According to r2SCAN+rVV10, Cd substituting for Al in Y3AlO6 [Cmc21] (1 in 4) has a net spin magnetisation per cell of 1 Bohr magnetons and a largest local magnetic moment (spin contribution) of 0.503 Bohr magnetons.
According to DFT-r2SCAN, a RbInPo(001) slab [Cmcm, No. 63] (slab thickness = 5.5 Å) has an E_surf of 0.27 J/m².
According to DFT-r2SCAN, a substitutional iridium impurity at the vanadium site in WV2O6 [P42/mnm, No. 136] (1 in every 8 substituted) has a DOS near EF (about ±0.4 eV) of 0.286 states/eV per atom, a spin polarisation in the vicinity of the Fermi level of 96.03 %, a net spin magnetisation per cell of 14 Bohr magnetons and a largest local magnetic moment (spin contribution) of 1.604 Bohr magnetons.
According to DFT-HSE06, a neutral O vacancy (site 4 of 6) in RbMnO2 [P-1] (24-atom cell) (remark: not the ground state; doubtful: a missing or small moment may come from starting with too little spin, or none) has a net spin magnetisation per cell of 24 Bohr magnetons and a largest local magnetic moment (spin contribution) of 3.841 Bohr magnetons.
According to DFT-HSE06, PrAlGe [I41md, No. 109] has a DOS near EF (about ±0.2 eV) of 0.107 states/eV per atom, a spin polarisation in the vicinity of the Fermi level of 22.93 % and a largest local magnetic moment (spin contribution) of 2.004 Bohr magnetons. As measured, it has an ordered moment of 2.29 μB (for Pr, at 1.6 K, by neutron diffraction, on a powder).
According to DFT-r2SCAN, Ba2CaPt7B2 [C2/m, No. 12] has a DOS near EF (about ±0.4 eV) of 0.224 states/eV per atom.
At the DFT-PBEsol level, a substitutional vanadium impurity at the cadmium site (site 2 of 2) in ordered Mg0.2Cd0.4Hg0.4Te [Cm, No. 8] (1 in every 6 substituted) (remark: doubtful: the moment doesn't fit the electron count, so bands are partly filled on this k-mesh) shows a net spin magnetisation per cell of 2.75 Bohr magnetons and a largest local magnetic moment (spin contribution) of 2.318 Bohr magnetons.
At the DFT (LDA) level, a substitutional phosphorus impurity at the oxygen site in a sheet of OsTlOCl4 (1 in every 4 substituted) shows a workfunction of 6.52 eV.
According to DFT-r2SCAN, a Pb4O2SBr2(010) slab [C2/m, No. 12] (slab thickness = 6.1 Å) has an E_surf of 0.47 J/m².
At the DFT-PBEsol level, Co2Ge3O8 [C2/m, No. 12] shows a largest local magnetic moment (spin contribution) of 2.472 Bohr magnetons.
At the DD-RSH-CAM level, SrSbO3 [R3, No. 146] shows a calculated VBM–CBM gap of 4.15 eV.
At the DFT-HSE06 level, a neutral phosphorus self-interstitial in rhabdophane-type lanthanum phosphate (simulation box of 36 atoms) shows a calculated maximum bandgap in the neighbourhood of the Fermi energy of 2.303 eV, a calculated HOMO-LUMO gap of 2.303 eV, a net spin magnetisation per cell of 1 Bohr magnetons and a largest local magnetic moment (spin contribution) of 0.168 Bohr magnetons. Experimentally, undoped LaPO4 (P21/c) has an optical gap of 8.0 eV (host exciton creation energy near 10 K).
At the TPSS level, Mg2NiS3O [Amm2, No. 38] (remark: doubtful: it includes the strain energy of another functional's geometry) shows an enthalpy of formation of -1.09 eV/atom.
According to r2SCAN+D3(BJ)-ATM, Hf2Pt2GaBi [I-42d] has a volume per atom of 20.9 A^3/atom.
According to HSEsol, tantalum at a substitutional site in palladium (dopant: Ta, 6.25%) has a DOS near EF (about ±0.4 eV) of 0.864 states/eV per atom.
At the DFT-PBEsol level, a neutral indium self-interstitial in In3PAs2 [Cm, No. 8] (36-atom cell, μi = μi(pure element)) (remark: doubtful) shows an E_form of 1.69 eV.
At the DFT-HSE06 level, a substitutional gallium impurity at the nickel site in L12 MnNi3 [Pm-3m, No. 221] (1 in every 24 substituted) shows a substitutional energy of -0.90 eV.
At the r2SCAN+SOC level, an Y2PtTe(11-20) slab [R-3m, No. 166] (slab thickness = 10.2 Å) shows a workfunction of 3.41 eV.
According to HSE06+D3(BJ), a neutral missing sulfur atom (site 1 of 2) in ordered GaTe0.375Se0.375S0.25 [Cm, No. 8] (simulation box of 32 atoms) has a calculated maximum bandgap in the neighbourhood of the Fermi energy of 1.162 eV and a calculated HOMO-LUMO gap of 1.162 eV.
According to DFT-PBEsol, a neutral missing strontium atom in SrAu2AgZn2 [P-3m1, No. 164] (simulation box of 36 atoms) (remark: doubtful) has a DOS near EF (about ±0.4 eV) of 0.369 states/eV per atom.
At the DFT (LDA) level, a MgScGa(10-10) slab [P-62m, No. 189] (slab thickness = 6.0 Å) shows a DOS near EF (about ±0.2 eV) of 1.034 states/eV per atom.
At the DFT-PBEsol level, a neutral missing potassium atom (10-fold site) in K3OBr [P4/mbm, No. 127] (30-atom cell, μi = μi(pure element)) shows an E_form of 1.83 eV.
At the DFT-r2SCAN level, RuRh3Al8 [Immm] shows a mean separation ⟨d⟩ between rhodium and its 14 closest neighbors of 2.800 Å.
At the optPBE-vdW level, ZrRuAl [Cmcm] shows a DOS near EF (about ±0.2 eV) of 0.579 states/eV per atom.